rock-salt KCl (Fm-3m)
functional: DFT (PBEsol)
Hill shear modulus: 10.20 GPa
Young's modulus E in the Hill approximation: 25.99 GPa
C11: 45.23 GPa
C12: 6.17 GPa
C44: 6.40 GPa
Poisson's ratio (Voigt–Reuss–Hill average): 0.274
experiment: shear modulus = 9.4 GPa (sylvite, single crystal, 298 K), Young's modulus = 23 GPa (polycrystal, 298 K), C11 = 40.5 GPa (B1, single crystal, 298 K, adiabatic), C12 = 7.11 GPa (cubic, single crystal, 298 K), C44 = 6.2 GPa (rock-salt, single crystal, 293 K), Poisson's ratio = 0.279 (295 K, Voigt-Reuss-Hill average of measured elastic constants)